DFT results

Compound; Symmetry; System; Functional; Remark; Calculated direct band gap [eV]; expt.
monoclinic AlTaO4 (aluminum tantalate); C2/m; +4.5% [010] uniaxial strain, lateral dimensions fixed; r2SCAN meta-GGA; -; 4.627; -
trigonal GeBi4Te7; P-3m1; -; r2SCAN meta-GGA; -; 0.616; band gap = 0.17 eV (layered, alternating Bi2Te3 quintuple and GeBi2Te4 septuple layers, PbBi4Te7 type, single crystal, 23 K, ARPES)
GeSi2N4; P21/m; +4.5% shear strain between [010] and [100]; DFT (PBE); -; 3.599; -
rhombohedral ordered Sc0.5In0.5N; R-3m; -; HSE06 hybrid DFT; -; 3.454; -
hexagonal GeC (germanium carbide); P6_3/mmc; -; GFN1-xTB (tight binding); doubtful: it relaxed to a cell whose proportions differ from the given one's by over 8%; 1.855; -
rhombohedral BiSbO3; R-3; -; WC; -; 2.420; -
rhombohedral InScO3; R32; [1-100] axis strained uniaxially by -0.5%; vdW-DF-cx; -; 3.152; -
tetragonal PbK2Br6; P4/mnc; -; LAK; -; 0.892; -
rhombohedral ordered In0.4Al0.6P0.8As0.2; R3m; cell parameters taken from Ga2Al3P4As; B3LYP; -; 3.357; -
tetragonal Ba2CsBr5; I4/mcm; -; DFT (PBE); -; 4.419; -
hexagonal GaScO3; P6_3/mmc; [0001] axis strained uniaxially by -1%; DFT (PBEsol); -; 3.063; -
LiNbO3-type magnesium metasilicate; -; (0001) biaxial strain, ε = -1.2%; RPBE; -; 5.287; unstrained MgSiO3 (enstatite, Pbca): band gap = 8.8 eV (300 K, normal-incidence specular reflectance)
α-molybdenum trioxide; -; [100] axis strained uniaxially by +2%; DFT-LDA; -; 2.152; MoO3 (orthorhombic alpha-MoO3, Pnma): smallest direct gap = 3.2 eV (nanostructure, diffuse reflectance spectroscopy)
rhombohedral AgLiCl2; R-3m; -3% [0001] uniaxial strain, lateral dimensions fixed; PBE0@PBE; -; 5.379; -
monoclinic ordered Rb0.5K0.5H2N; Pm; [100] axis strained uniaxially by -0.75%; HSE06 hybrid DFT; -; 3.739; -
monoclinic NbTaO5; Pm; [100] axis strained uniaxially by +2%; rev-vdW-DF2; -; 2.710; -